crystal  symmetry  theory  formation energy [eV/atom]  expt.
triclinic C₆H₁₂MnN₈O₄  P1̄, triclinic  r2SCAN+rVV10  -0.23  -
triclinic MgC₂₀N₂F₂₈  P1̄, triclinic  r2SCAN+rVV10  -1.22  -
monoclinic Sm₂PmRb₃S₆  C2/m, monoclinic  r2SCAN+rVV10  -2.15  -
Y3CuAu3  Imm2  r2SCAN  -0.77  -
tetragonal SnMgPuH  P4/nmm, tetragonal  r2SCAN  -0.51  -
orthorhombic FeBaN₃  Cmcm, orthorhombic  r2SCAN  -0.54  -
tetragonal Y₁₅C₁₉  P4/mnc, tetragonal  r2SCAN  -0.47  -
tetragonal SnGa₄Pd₃Ba₂  P4̄m2, tetragonal  r2SCAN  -0.64  -
hexagonal Zn₅Y  P6₃/mmc, hexagonal  r2SCAN  -0.33  -
tetragonal Y₅PTe₄  I4/mmm, tetragonal  r2SCAN+rVV10  -1.64  -
triclinic C₁₄H₂₀BClFeOSn  P1̄, triclinic  r2SCAN+rVV10  -0.16  -
cubic BiEr  Fm3̄m, cubic  r2SCAN+rVV10  -1.07  formation enthalpy -180 kJ/mol, or -0.933 eV per atom (give or take 0.052, at 300 K, by direct isoperibolic calorimetry)
monoclinic Ga₄FeMgO₈  Cm, monoclinic  r2SCAN+U  -2.19  -
ScCoIr2B2  Cmmm  r2SCAN  -0.65  -
tetragonal GaTaMn₂  P4/mmm, tetragonal  r2SCAN  -0.16  -
BeCr2S4  Fd-3m  r2SCAN  -1.10  -
tetragonal Ni₉ScGe₂  P4/mmm, tetragonal  r2SCAN  -0.28  -
monoclinic Cu₂KF₅  C2/c, monoclinic  r2SCAN  -2.15  -
hexagonal In₃Au₂  P6₃/mmc, hexagonal  r2SCAN  -0.30  -
rhombohedral CdRbF₃  R3̄c, rhombohedral  r2SCAN  -2.71  -
C26H38N4O8P2  P-1  r2SCAN+rVV10  -0.39  -
tetragonal Ga₉Ru₅Y₂  I4/mmm, tetragonal  r2SCAN  -0.57  -
tetragonal AlPt₅Ti₄  P4/mmm, tetragonal  r2SCAN  -0.92  -
PrPdIn2  I4mm  r2SCAN  -0.75  -